NaAlSi [P4/nmm, tetragonal], substitutional germanium on the aluminum site (Ge_Al), 1 in every 8 substituted by PET-OMAD-S (machine-learned potential) → ΔE_sub 0.6 eV
MoAl12 (001) surface [Im-3, cubic], 11.4 Å thin film by DFT (LDA) (remark: doubtful: it includes the strain energy of another functional's geometry) → surface formation energy 1.4 J/m2
In6PAs5 [Cm], neutral In-on-As antisite (site 4 of 5), 36-atom cell, from the pure elements by SevenNet-0+D3(BJ) (machine-learned potential) → E_form 1.3 eV
GeSe, two-dimensional crystal by HSEsol → E_vac − E_VBM 4.6 eV
LiBr [I4/mmm, tetragonal], neutral bromine vacancy (V_Br), (001) biaxial strain ε = +2%, 32-atom cell, Br-rich limit by DFT-PBEsol → E_form 4.2 eV
In4P3As [R3m] by DFT-PBE → a 4.253 Å, lattice constant c 41.68 Å
perovskite SrSnO3 (001) surface [Pnma, orthorhombic], 11.6 Å thin film by rSCAN → E_vac − E_VBM 6.2 eV; vs expt.: SrSnO3 (Pnma): ionisation energy = 8.024 eV (film, 11 nm, in situ UPS)
MgHgSe2 (11-20) surface [P3m1, trigonal], 8.5 Å thin film by HSE06@PBE → electron affinity (EA) 4.0 eV
TiPtSi2 (100) surface [Pmn2_1, orthorhombic], 4.0 Å thin film by DFT-PBEsol → surface formation energy 1.4 J/m2
α-Co (0001) surface [P6_3/mmc, hexagonal], 11.9 Å thin film by DFT (LDA) → work function φ 4.4 eV; vs expt.: work function = 5.2 eV (single crystal, (0001) face, angle-resolved photoemission)
YPtCd, (110)-oriented film, roughly 8 Å in thickness, outermost Cd sites occupied by Hg by DFT (LDA) → work function φ 4.1 eV
NbCrC [P4/nmm], (100) surface, 6.2 Å film by DFT-PBEsol → work function φ 4.0 eV
NbC, (001)-oriented film, roughly 11 angstroms thick by WC → mean density of states in a window of roughly ±0.2 eV centred on EF 0.370 states/eV per atom
rocksalt PbSe by rev-vdW-DF2 → a 6.167 Å; vs expt.: a = 6.14 Å (rock salt, 298 K)
cubic ScN (001) surface, 13.6 Å thin film by rev-vdW-DF2 → work function φ 3.8 eV
BaSrCuO2Br (11-20) surface [R3m, rhombohedral], 4.1 Å thin film by hybrid DFT (HSE06) → electron affinity (EA) 1.3 eV
BeAgGaS3 [P-1, triclinic] by DFT (LDA) → polycrystalline shear wave velocity 2.275 km/s, θD^el 286.0 K
CdZnSe2 [R3m, rhombohedral], substitutional gold on the cadmium site (Au_Cd), 1 in every 7 substituted by DFT-PBE → ΔE_sub 1.9 eV
BeZn2S2Se (010) surface [Imm2, orthorhombic], 16.7 Å thin film by PBE0@PBE → electron affinity (EA) 2.5 eV
3C-SiC (110) surface [F-43m, cubic], H-passivated thin film, t = 7.7 Å by GLLB-SC → calculated bandgap 3.5 eV; vs expt.: bulk SiC (3C, F-43m): band gap = 2.36 eV (300 K)
VNbO4 (100) surface [P-42_1m, tetragonal], 4.7 Å thin film by DFT-PBEsol → mean density of states in a window of roughly ±0.2 eV centred on EF 0.461 states/eV per atom, degree of spin polarisation around EF 97.86 %, largest local spin magnetic moment μ_spin 1.672 μB
TaW2 (10-10) surface [P-3m1, trigonal], 7.9 Å thin film by DFT-PBE → mean density of states in a window of roughly ±0.2 eV centred on EF 0.989 states/eV per atom
Pt2GeSi [Pm], Al substituting for Ge (site 4 of 4), 1 in 8 by DFT (r2SCAN) → a 8.303 Å, lattice constant b 3.637 Å, lattice constant c 8.324 Å, average distance from the dopant site to its 8 nearest neighbors 2.664 Å, relative change in mean atomic volume -0.454 %
Mg2SnSiN4 (100) surface [I-4, tetragonal], 7.1 Å thin film by DFT-PBEsol → surface formation energy 3.0 J/m2